Calculated properties

| Formula | Symmetry | Case | experiment | Functional | Remark | Highest optical phonon frequency at Γ [cm⁻¹] |
|---|---|---|---|---|---|---|
| hexagonal CGe₃ | P6₃mc | - | - | DFT (PBE) | without LO-TO splitting | 599 |
| SiGe | P-3m1 | +2.4% biaxial strain in the (11-20) plane, other dimensions held | Si0.5Ge0.5 (diamond-type random alloy, Fd-3m): highest zone-centre phonon = 490 cm⁻¹ (film, 300 K, Raman scattering) | PET-OMat-S (machine-learned potential) | without LO-TO splitting | 452 |
| GaAl3N4 | P-4m2 | - | - | r2SCAN meta-GGA | without LO-TO splitting | 839 |
| ZnHgS2 | P-4m2 | +1.5% uniaxial strain along [100], other dimensions held | - | DFT (PBE) | without LO-TO splitting | 282 |